We ran r²SCAN on a N_{S} center (site 1 of 3) in PtS6Sn2 (P-3m1) (1 in 24) and found that its largest spin moment on one atom is 0.618 μB.
We ran r²SCAN on a neutral Si_{Ge} center (4-fold site) in ordered Ge1.5Si1.5N4 (Imm2) (28-atom cell, from the pure elements) (remark: doubtful: it includes the strain energy of another functional's geometry) and found that its formation energy is -1.88 eV.
When the (110) surface of Cs2MoTlF6 (Fm-3m) (10.1 Å film) is calculated with r²SCAN, the largest spin moment on one atom is 1.694 μB.
We ran HSE06@PBE on a (010) slab of ordered Ge0.5Si0.5O2 (Cmmm) (15.3 Å film) and found that its theoretical band gap is 4.00 eV.
When Cs5Ca2As3 (I4/mmm) is calculated with AM05, the volume is 38.6 Å³/atom.
We ran PET-OMat-S (machine-learned potential) on C3Ta2V (I4/mmm) and found that its formation energy is -0.56 eV/atom.
We ran SevenNet-l3i5 (machine-learned potential) on TiGe2O6 (C2/c) and found that its formation energy is -2.08 eV/atom.
When rock-salt SnSe (Fm-3m) is calculated with LDA, the volume is 25.5 Å³/atom. When it is measured, the volume is 27.27 Å³/atom (diffraction).
We ran GGA-PBE on a (10-11) slab of As2Pt (P-3m1) (13.1 Å film) and found that its density of states within about 0.2 eV of the Fermi level is 0.497 states/eV per atom.
When a C_{N} center (site 7 of 8) in In2N8Sc5Y (R3m) (1 in 24) is calculated with optB88-vdW (remark: doubtful: it includes the strain energy of another functional's geometry), the substitution energy is 3.92 eV.
When Hf3ZrS5Se3 (Pm) is calculated with r²SCAN+rVV10 (remark: doubtful: it includes the strain energy of another functional's geometry), the formation energy is -1.76 eV/atom.
When a (001) slab of Au (Fm-3m) (6.2 Å film) is calculated with r²SCAN, the work function is 5.15 eV. When the (001) surface of Au (Fm-3m) is measured, the work function is 5.47 eV (fcc, single crystal, (001) face).
When a Cl_{O} center (site 2 of 6) in MgO6Zn5 (P3m1) (1 in 18) is calculated with GGA-PBEsol, the lattice constant a is 3.277 Å, the lattice constant c is 15.85 Å, the mean distance from the doped site to its 4 nearest neighbours is 2.418 Å and the change in volume per atom is 3.936 %.
We ran r²SCAN on a neutral Vac_{Pb} center in PbS (I4/mmm) (under +2.25% of biaxial strain in the (001) plane, 32-atom cell, Pb-rich) (remark: doubtful: it includes the strain energy of another functional's geometry) and found that its formation energy is 3.10 eV.
We ran GGA-PBE on a (11-20) slab of ordered Sc0.5Al0.5N (R-3m) (4.6 Å film) and found that its mean distance to the nearest neighbour is 2.025 Å, its distance between the film's outermost nuclei is 3.136 Å and its shortest distance between two atoms is 1.938 Å.
We ran GGA-PBEsol on AlRu3Sc4 (Im-3m) and found that its formation energy is -0.50 eV/atom.
We ran MACE-MPA-0 (machine-learned potential) on a (11-20) slab of Hf2LuZr (P-6m2) (4.8 Å film) and found that its surface energy is 1.45 J/m2.
We ran GGA-PBEsol on the (10-10) surface of Mg2ZnO3 (P-3m1) (10.4 Å film) and found that its ionization energy is 3.99 eV.
We ran r²SCAN on AgAl2Cu (P2/m) (under +2.4% of biaxial strain in the (001) plane (on the ordered crystal's own axes)) and found that its density of states within about 0.4 eV of the Fermi level is 0.298 states/eV per atom.
When a sheet of 4H-SnS2 (P63mc) (1 layer) is calculated with HSE, the theoretical smallest direct gap is 2.724 eV. In experiments on bulk SnS2 (CdI2 type (C6), P-3m1), the smallest direct gap is 2.88 eV (direct transition, optical absorption).
We ran GGA-PBE on a (101) slab of CuRh2 (I4/mcm) (5.5 Å film) and found that its density of states within about 0.2 eV of the Fermi level is 1.794 states/eV per atom, its spin polarisation near the Fermi level is 0.03 % and its largest spin moment on one atom is 0.184 μB.
We ran GGA-PBE on a (010) slab of ordered Ta0.5Nb0.5 (Cmme) (7.0 Å film) and found that its density of states within about 0.2 eV of the Fermi level is 1.441 states/eV per atom.
When HLi (Fm-3m) is calculated with GGA-PBEsol, the lattice constant a is 4.002 Å, the density is 0.824 g/cm³, the mean distance to the nearest neighbour is 2.001 Å and the mean distance from Li to its 6 nearest neighbours is 2.001 Å. When HLi (Fm-3m) is measured, a = 4.085 Å (rock salt, X-ray diffraction) and the density is 0.77 g/cm³ (rock salt, X-ray density).
We ran GGA-PBE on a (11-20) slab of BeS2Zn (R3m) (9.0 Å film) and found that its electron affinity is 3.48 eV.
We ran GGA-PBE on Fe2PbRu (Fm-3m) and found that its net magnetic moment is 1.44 μB/atom.
We ran GGA-PBE on a (100) slab of Ag3Cl4Li (C2/m) (19.1 Å film) and found that its ionization energy is 6.02 eV.
When a sheet of HfSSe (P3m1) (1 layer) is calculated with r²SCAN+rVV10 (remark: doubtful), the electron affinity is 4.99 eV.
We ran PET-OMat-S (machine-learned potential) on Ge2Pd6Si (P-6) and found that its bulk modulus is 150 GPa.
When a (010) slab of Nb2O5 (Pmmn) (19.3 Å film) is calculated with GGA-PBE, the theoretical smallest direct gap is 1.827 eV. In experiments on bulk Nb2O5 (orthorhombic, Pbam), the band gap is 3.5 eV.
We ran LDA on a (0001) slab of MgNi4S6 (R-3) (16.0 Å film) and found that its work function is 5.16 eV.
When thortveitite-type As2Mg2O7 (C2/m) is calculated with MACE-MPA-0+D3(BJ) (machine-learned potential), the volume is 12.1 Å³/atom. Experiment gives As2Mg2O7 (C2/m) a volume of 11.77 Å³/atom (diffraction).
We ran GGA-PBEsol on Se5Te (P1) (remark: doubtful) and found that its theoretical widest gap near the Fermi level is 0.618 eV and its theoretical gap between filled and empty levels is 0.618 eV.